Calculated properties

- ordered Hf0.5Ti0.5N [R3m]: r²SCAN atomic volume 13.3 A^3/atom
- purple plague (AuAl2): AM05 atomic volume 18.1 A^3/atom [measured: volume = 18.00 Å³/atom (diffraction)]